- MnP-type vanadium arsenide (Pnma, #62), without spin polarization: DFT-r2SCAN calculated bandgap energy 0.00 eV; vs experiment: VAs (Pnma): band gap = 0 eV (metallic, no gap)
- CuGe2P3 (Imm2, #44): DFT-HSE06 calculated bandgap energy 0.34 eV; vs experiment: CuGe2P3 (phase not stated): band gap = 0.9 eV (298 K)